Simulation summary

Fe₂Ni₃Au (P4/mmm) | SevenNet-l3i5 (machine-learned potential) | elastic stiffness constant C44: 95.00 GPa | Poisson's ratio (Voigt–Reuss–Hill average): 0.380 | longitudinal acoustic velocity (polycrystalline average): 4.923 km s⁻¹ | S-wave velocity of the polycrystalline material: 2.164 km s⁻¹ | ΘD (elastic): 312.1 K
LuBiO2 (R-3m) | HSE06 hybrid DFT | calculated Eg: 0.00 eV
HfZrNiS₄ (Cm), +2% biaxial strain in the (001) plane | PET-OMat-S+D3(BJ) (machine-learned potential) | softest optical mode frequency at q = 0 (negative if unstable): 95.18 cm⁻¹
Ni₂Zn₂Ge (P3̄m1) | SevenNet-0 (machine-learned potential) | atomic volume: 13.9 Å³/atom
AlB₂As₃ (I4̄m2) | PET-OMAD-S (machine-learned potential) | κl,avg (300 K): 81.11 W/mK | phonon thermal conductivity perpendicular to the c-axis at 300 K: 96.89 W/mK | Tr(κL)/3 at 300 K with zero isotopic mass variance: 82.48 W/mK
CoBiSe (Pmn21) | HSE06 hybrid DFT | atomic volume: 19.6 Å³/atom
ScAlN2 (P3m1), at 10 GPa | evGW0@r²SCAN | calculated Eg: 3.35 eV
MgCdVO₄ (Cm) | r2SCAN meta-GGA | maximum local spin moment: 0.849 μ_B
LuPd (P2₁/m) | r2SCAN meta-GGA | cell length a: 3.609 Å | unit-cell parameter b: 4.490 Å | c-axis length: 5.442 Å | ρ_calc: 11.23 g/cm^3 | nearest-neighbor distance averaged over all atoms: 2.829 Å | mean nearest-neighbour (NN) distance of lutetium for a coordination number of 7: 2.914 Å
CdI2-type SiS₂, -1.5% biaxial strain in the (0001) plane | DFT-LDA | atomic volume: 17.1 Å³/atom; vs experiment: unstrained SiS2 (I-42d): volume = 21.34 Å³/atom (diffraction)
GeSiC₃ (R3̄m) | r²SCAN+rVV10 | calculated Eg: 0.23 eV
Cs₂GeCl₅Br (I4mm), +0.8% uniaxial strain along [110] | HISS | softest optical mode frequency at q = 0 (negative if unstable): 41.54 cm⁻¹
Ba₂RuZnN (P4/mmm) | MS0 | atomic volume: 25.2 Å³/atom
Sr₂PdGe (Amm2) | r2SCAN meta-GGA | electron-phonon coupling constant λ: 0.437 | average distance an electron travels between collisions at 300 K: 3.938 nm
ZrTa₂C (Cmmm), +2% biaxial strain in the (001) plane | r2SCAN meta-GGA (remark: without LO-TO splitting) | highest Γ-point phonon frequency: 733 cm⁻¹
CaCd2ZnSe4 (R3m), at 2 GPa | GGA-PBEsol (remark: without LO-TO splitting) | highest Γ-point phonon frequency: 268 cm⁻¹